| Compound | Space group | Case | Theory | Calculated band gap [eV] | measured |
|---|---|---|---|---|---|
| PtSi2O6 | P21/c | - | r²SCAN | 2.0 | - |
| As2S5 | #43 | - | HSE | 3.0 | As2S5 (amorphous): optical gap = 2.2 eV (optical absorption edge) |
| α-Ga2O3 | R-3c | - | HSE | 4.6 | band gap = 5.1 eV (α, corundum) |
| BCN | #44 | - | r²SCAN | 3.8 | - |
| CsAuHg | #14 | - | r²SCAN | 0.5 | - |
| LiAlSe2 | #122 | - | HSEsol | 3.8 | LiAlSe2 (Pna21): band gap = 3.6 eV (powder, optical band gap) |
| Zn2ZrO4 | #7 | - | r²SCAN | 1.6 | - |
| InSnSiSb | #1 | - | r2SCAN+rVV10 | 0.0 | - |
| ZnPdScF7 | #1 | - | r²SCAN | 1.1 | - |
| Be2SnSiAs4 | #82 | - | HSE | 1.3 | - |
| SrW2O7 | #2 | no spin | r²SCAN | 3.2 | - |
| WMn2Al2Si4 | #139 | - | r²SCAN | 0.0 | - |
| Cd3CoCr8S16 | P63mc | - | HSE | 1.9 | - |
| ScIn3Se6 | #115 | - | r2SCAN+rVV10 | 0.8 | - |
| HfMnSn2 | #4 | - | r²SCAN | 0.0 | - |
| CaMgMnN2 | P3m1 | - | HSE | 2.4 | - |
| RuNbO5 | #14 | - | HSE06+D3 | 1.3 | - |
| ZnS | #136 | - | r2SCAN+rVV10 | 2.8 | ZnS (zincblende, F-43m): band gap = 3.54 eV (300 K, direct) |
| Hg2SnS4 | P-42m | - | G0W0 with spin-orbit coupling | 1.8 | - |
| BaYAuTeSe2 | #63 | - | HSE | 1.6 | - |
| B2O3 | #169 | - | r2SCANh | 9.4 | B2O3 (amorphous): optical gap = 7.2 eV (UV absorption edge) |
| ZrF4 | #67 | - | HSE | 6.5 | - |
| CaNiIn2O5 | Cmcm | - | r2SCAN+U | 0.8 | - |
| CuAlTeS | #9 | - | HSE | 2.5 | - |
| Ag2CuPO4 | #14 | - | r2SCAN+rVV10 | 0.0 | - |
| Ni2C | #58 | - | r²SCAN | 0.0 | - |
| MgGa2C2 | #164 | - | r²SCAN | 0.0 | - |
| Hf3O4H4 | #59 | - | HSE | 3.4 | - |
| CaAlTa2O6 | #47 | - | r2SCANh | 0.7 | - |
| ThNI | #62 | - | vdW-DF-cx | 2.8 | - |
| Sb2SiSe5 | #11 | - | r2SCAN+rVV10 | 0.7 | - |
| Mg3Ru2In5 | Cm | - | r²SCAN | 0.0 | - |